Calculated properties

orthorhombic PbCu2TeS2 (space group Cmc21) was studied in r²SCAN, where its theoretical band gap equals 0.00 eV.

NiAs-type niobium(II) sulfide was studied in r²SCAN, where its theoretical band gap equals 0.00 eV.

monoclinic strontium bismuth iridium oxide (Sr2BiIrO6) (space group C2/m) was studied in r²SCAN, where its theoretical band gap equals 0.00 eV.

In the lab, Ag3AsO4 (P-43n) shows a band gap of 1.6 eV (powder). Within r²SCAN, trigonal silver orthoarsenate (space group P-3m1) is found to have a theoretical band gap of 0.31 eV.

tetragonal SmCoAsO (space group P4/nmm) was studied in r²SCAN (remark: 4f levels left out), where its theoretical band gap equals 0.00 eV.

trigonal silver(I) phosphate (space group P-3m1) was studied in r²SCAN, where its theoretical band gap equals 0.45 eV.

LiTaO2 (space group P63/mmc) was studied in r²SCAN, where its theoretical band gap equals 2.13 eV.

Within r2SCAN+U+rVV10, monoclinic calcium molybdenum oxide (Ca3Mo2O7) (space group Cc) is found to have a theoretical band gap of 1.46 eV.

In experiments on LiBr (NaCl structure, Fm-3m), the band gap is 7.95 eV. Within HSE, wurtzite lithium bromide is found to have a theoretical band gap of 6.21 eV.

Within HSE, tetragonal Th2N2Te (space group I4/mmm) is found to have a theoretical band gap of 2.35 eV.

Within HSE06 with spin-orbit coupling, monoclinic Zn2Sn2SbAs3 (space group C2) is found to have a theoretical band gap of 0.39 eV.

hexagonal hafnium iron silicide (Hf2Fe3Si) (space group P63/mmc) was studied in r2SCAN+rVV10, where its theoretical band gap equals 0.00 eV.

Measurements on Sc2O3 (cubic, Ia-3) find a band gap of 6.0 eV. C-type scandium(III) oxide (spin polarization neglected) was studied in r²SCAN, where its theoretical band gap equals 4.44 eV.

monoclinic Na2Ni3(PO4)2(OH)2 (space group C2/m) was studied in r2SCAN+U, where its theoretical band gap equals 4.02 eV.

cubic cobalt rhodium oxide (space group Fd-3m) was studied in HSE, where its theoretical band gap equals 2.74 eV.

orthorhombic rubidium gold oxide (RbAuO2) (space group Cmcm) was studied in HSE, where its theoretical band gap equals 3.28 eV.

Within r2SCAN+U, monoclinic Co3(C2O4)(SeO3)2 (space group C2/m) is found to have a theoretical band gap of 2.70 eV.

tetragonal cerium cobalt boride (CeCo4B4) (space group P42/nmc) was studied in r²SCAN, where its theoretical band gap equals 0.00 eV.

hexagonal magnesium zinc nitride (Mg8ZnN6) (space group P63/mcm) was studied in r²SCAN, where its theoretical band gap equals 1.53 eV.

Within r²SCAN, monoclinic Zr-Co-In-Pb compound Zr4Co2In4Pb (space group P2/m) is found to have a theoretical band gap of 0.00 eV.

Within r²SCAN, BaRhSn (space group Pnma) is found to have a theoretical band gap of 0.00 eV.

Within HSE, trigonal barium calcium antimonide (BaCa2Sb2) (space group P-3m1) is found to have a theoretical band gap of 1.73 eV.

Within HSE, monoclinic silver fluoride (Ag3F8) (space group P21/c) is found to have a theoretical band gap of 2.37 eV.

Within HSE, orthorhombic cesium lithium gallium oxide (Cs2Li3GaO4) (space group Ibam) is found to have a theoretical band gap of 5.51 eV.

TaNbO4 (space group C2/m) was studied in HSE, where its theoretical band gap equals 0.64 eV.

Within HSE, tetragonal barium bismuth oxide (Ba5Bi2O2) (space group P4/mmm) is found to have a theoretical band gap of 0.71 eV.

orthorhombic magnesium mercury selenide (MgHgSe2) (space group Pmn21) was studied in GW (G0W0 from HSE06), where its theoretical band gap equals 1.76 eV.

Within HSE, tetragonal Os-Ga compound OsGa3 (space group P42/mnm) is found to have a theoretical band gap of 1.15 eV.

As measured, Sr2WO5 (Pna21) has a band gap of 4.0 eV (powder, UV-vis diffuse reflectance). Within G0W0 with spin-orbit coupling, monoclinic strontium tungsten oxide (Sr2WO5) (space group C2/m) is found to have a theoretical band gap of 4.66 eV.

As measured, CeSi (Pnma) has a band gap of 0 eV (FeB type, a metal, no gap). orthorhombic cerium monosilicide (space group Pnma) was studied in r²SCAN, where its theoretical band gap equals 0.00 eV.

Within GW (G0W0 from HSE06), rhombohedral barium platinum iodide (BaPtI6) (space group R-3) is found to have a theoretical band gap of 2.53 eV.

Within r²SCAN, tetragonal thorium magnesium silicide (ThMgSi2) (space group I41/amd) is found to have a theoretical band gap of 0.00 eV.